First-principles data

B2 RuAl (Pm-3m) by LAK => net magnetic moment μ 0.00 μB per atom
cubic IrNb3 (Pm-3n, No. 223) by r²SCAN+rVV10 => net magnetic moment μ 0.00 μB per atom
Cu3CdTi4O12 (Im-3) by r²SCAN+U (remark: in its own antiferromagnetic order) => net magnetic moment μ 0.00 μB per atom
AlB2-type MnB2 by PBE+D3 (remark: in its own antiferromagnetic order) => net magnetic moment μ 0.00 μB per atom [expt.: saturation moment per atom = 0.19 μB (per Mn atom, corrected for Mn3B4 impurity)]
hexagonal Fe2Ta (P63/mmc, No. 194) by revPBE+D3 => net magnetic moment μ 0.15 μB per atom
tetragonal KO2 (I4/mmm, No. 139) by r2SCAN => net magnetic moment μ 0.03 μB per atom
monoclinic EuK2GeSe5 (P21/c, No. 14) by vdW-DF3-opt2 (remark: in its own antiferromagnetic order) => net magnetic moment μ 0.00 μB per atom
orthorhombic PdGd (Cmcm, No. 63) by revPBE (remark: in its own antiferromagnetic order) => net magnetic moment μ 0.00 μB per atom
hematite (Fe2O3) by vdW-DF2 (remark: in its own antiferromagnetic order) => net magnetic moment μ 0.00 μB per atom [expt.: saturation moment per atom = 0.002 μB (α (hematite), in a saturating field, along perpendicular to [111], weak ferromagnetic moment of canted antiferromagnet)]
orthorhombic FeLuO3 (Pnma, No. 62) by PBEsol (remark: in its own antiferromagnetic order) => net magnetic moment μ 0.00 μB per atom [expt.: saturation moment per atom = 0.0108 μB (orthoferrite, in a saturating field, weak ferromagnetic moment of canted antiferromagnet)]
marcasite-type FeSe2 (Pnnm) by HSE06 => net magnetic moment μ 0.00 μB per atom
magnetite (Fe3O4) (Fd-3m, No. 227) by rev-vdW-DF2 => net magnetic moment μ 0.57 μB per atom [expt.: saturation moment per atom = 0.586 μB (magnetite, 0 K)]
cubic SnCoTi (F-43m, No. 216) by PBE+D3 => net magnetic moment μ 0.26 μB per atom [expt.: saturation moment per atom = 0.119 μB (C1_b half-Heusler)]
AlB2-type VB2 by PBE+D3 => net magnetic moment μ 0.00 μB per atom
monoclinic CuBa2TeO6 (C2/m, No. 12) by revTPSS (remark: in its own antiferromagnetic order) => net magnetic moment μ 0.00 μB per atom
trigonal Nb2Co4O9 (P-3c1, No. 165) by r²SCAN+D3 (remark: D3 may have made this false; in its own antiferromagnetic order) => net magnetic moment μ 0.00 μB per atom
Lu (P63/mmc) by rev-vdW-DF2 => net magnetic moment μ 0.00 μB per atom
α-Sm by B3LYP (remark: 4f moments left out) => net magnetic moment μ 0.00 μB per atom
hcp Ho by RPBE (remark: 4f moments left out) => net magnetic moment μ 0.00 μB per atom [expt.: saturation moment per atom = 10.34 μB (low-temperature saturation magnetization)]
W5Si3-type Cr5Si3 by rev-vdW-DF2 => net magnetic moment μ 0.00 μB per atom
rhombohedral MnPSe3 (R-3, No. 148) by PBE0 (remark: in its own antiferromagnetic order) => net magnetic moment μ 0.00 μB per atom
α-MnS (Fm-3m) by LDA => net magnetic moment μ 1.79 μB per atom
tetragonal EuSe2 (I4/mcm, No. 140) by rVV10 (remark: in its own antiferromagnetic order) => net magnetic moment μ 0.00 μB per atom [expt.: saturation moment per atom = 2.333 μB (tetragonal, single crystal, in a saturating field, 2 K, isothermal magnetisation)]
AlB2-type CrB2 by B3LYP => net magnetic moment μ 0.77 μB per atom